{"compound": "FeGe2Y", "space_group": "R-3m, no. 166", "method": "v2-sregTM", "remark": "not the ground state", "net moment [μB per atom]": 0.32}
{"compound": "CoNi3Pt (1 1 0)", "space_group": "I4mm, no. 107", "system": "7.3 Å thick film", "method": "TM", "net moment [μB per atom]": 0.84}
{"compound": "Al4Co2CuPt", "space_group": "I4/mmm, no. 139", "method": "HSE06 hybrid DFT", "net moment [μB per atom]": 0.35}
{"compound": "CoPt4", "system": "(10-11) slab, thickness ≈ 7 Å, indexed as {733} in the underlying cubic cell, Ir substituted for the outermost Pt", "method": "mBEEF", "net moment [μB per atom]": 0.63}
{"compound": "Ni5O8", "space_group": "C2/m, no. 12", "method": "HSE12s", "remark": "not the ground state", "net moment [μB per atom]": 0.31}
{"compound": "EuHg (1 1 0)", "space_group": "Pm-3m, no. 221", "system": "10.7 Å thick film", "method": "HISS", "net moment [μB per atom]": 3.71}
{"compound": "Zr3TiVAg", "space_group": "I4/mmm", "method": "DFT-LDA", "net moment [μB per atom]": 0.00}
{"compound": "EuFe2P2 (1 0 1)", "space_group": "I4/mmm, no. 139", "system": "3.5 Å thick film", "method": "HSE06 hybrid DFT", "net moment [μB per atom]": 2.51}
{"compound": "CoIr8Rh2", "space_group": "C2/m, no. 12", "method": "r2SCAN+rVV10", "net moment [μB per atom]": 0.19}
{"compound": "Co", "system": "(0001) slab, thickness: approx. 10 Å", "method": "PBEsol+SOC", "net moment [μB per atom]": 1.59}
{"compound": "FeIr2Pd (11-20)", "space_group": "R3m, no. 160", "system": "6.7 Å thick film", "method": "DFT (PBEsol)", "net moment [μB per atom]": 0.68}
{"compound": "AsMn2Ru4Sb", "space_group": "P4/mmm, no. 123", "method": "DFT (PBEsol)", "net moment [μB per atom]": 1.00}
{"compound": "O6RuSr2Ti", "space_group": "Fm-3m, no. 225", "method": "HSE03", "net moment [μB per atom]": 0.20}
{"compound": "CoMn2S6", "space_group": "C2/m, no. 12", "method": "r2SCAN+rVV10", "net moment [μB per atom]": 0.59}
{"compound": "AlO6RuSr", "space_group": "P312, no. 149", "method": "DFT (PBEsol)", "net moment [μB per atom]": 0.10}
{"compound": "Al2Cr2V3", "space_group": "R-3m, no. 166", "method": "r2SCAN meta-GGA", "remark": "doubtful", "net moment [μB per atom]": 0.18}
{"compound": "Co4IrNi2 (11-20)", "space_group": "R3m, no. 160", "system": "3.8 Å thick film", "method": "DFT (PBEsol)", "net moment [μB per atom]": 1.25}
{"compound": "MgMnSi", "space_group": "P4/nmm, no. 129", "method": "r2SCAN meta-GGA", "net moment [μB per atom]": 0.84}
{"compound": "Cl6Cs2Mn (1 1 0)", "space_group": "Fm-3m, no. 225", "system": "14.3 Å thick film", "method": "vdW-DF2", "net moment [μB per atom]": 0.33}
{"compound": "CdCo2F6", "space_group": "P-31m", "method": "DFT (PBEsol)", "net moment [μB per atom]": 0.67}
{"compound": "Co2MnTa (1 1 0)", "space_group": "Fm-3m, no. 225", "system": "6.2 Å thick film", "method": "r2SCAN meta-GGA", "net moment [μB per atom]": 1.25}
{"compound": "AsAuEu", "space_group": "P63/mmc, no. 194", "method": "DFT (PBEsol)", "net moment [μB per atom]": 2.33, "experiment": "saturation moment per atom 2.253 μB (in a saturating field, along c, 2 K, vibrating sample magnetometry)"}
{"compound": "Ni6Sc2Si", "system": "(100) slab, thickness: approx. 8 Å, indexing: ordered cell, substitution: Co for outermost Ni", "method": "r2SCAN meta-GGA", "net moment [μB per atom]": 0.42}
{"compound": "orthorhombic ErMnO3 (0 0 1)", "system": "5.2 Å thick film", "method": "HSE12s", "net moment [μB per atom]": 1.40}
{"compound": "SnTe8Ti4 (0 0 1)", "space_group": "F-43m, no. 216", "system": "5.6 Å thick film", "method": "r2SCAN meta-GGA", "net moment [μB per atom]": 0.27}
{"compound": "S8SnTaTiV", "space_group": "P2/m, no. 10", "method": "BEEF-vdW", "net moment [μB per atom]": 0.15}
{"compound": "Ti6Al2C", "space_group": "Fm-3m", "system": "(111) surface, 9.4 Å film", "method": "DFT (PBEsol)", "net moment [μB per atom]": 0.18}
{"compound": "FePdPt4", "system": "(101) slab, ≈11 Å thick, Pt → Co substitution at the outermost Pt sites", "method": "r2SCAN meta-GGA", "net moment [μB per atom]": 1.13}
{"compound": "AgF2Ni (11-20)", "space_group": "R-3m, no. 166", "system": "8.7 Å thick film", "method": "HSE06 hybrid DFT", "net moment [μB per atom]": 0.47}
{"compound": "Ca3MnNiO6", "space_group": "R-3c, no. 167", "method": "mBEEF", "remark": "not the ground state", "net moment [μB per atom]": 0.45}
{"compound": "CoMnNi2Pt2", "space_group": "P2/m, no. 10", "method": "DFT-LDA", "net moment [μB per atom]": 1.12}
{"compound": "FeN2", "space_group": "Pnnm", "system": "(010) surface, 4.6 Å film", "method": "r2SCAN meta-GGA", "net moment [μB per atom]": 0.54}